crystal, space group, system, method, volume per atom [Å3/atom], expt.
Al4TeSeS2, P3m1, -, PBE+D3, 25, -
KBiO2, R-3m, -, PBE+D3, 18, KBiO2 (C2/c): volume 18.92 Å³/atom (diffraction)
Hf2 K1 O6 Sc1, Amm2, external pressure of 10 GPa, PET-MAD-S 1.6 (machine-learned potential), 13, -
C4 Ge2 Si5 Sn1, P3m1, uniaxial [1-100] strain of -2.4%, GFN1-xTB (tight binding), 15, -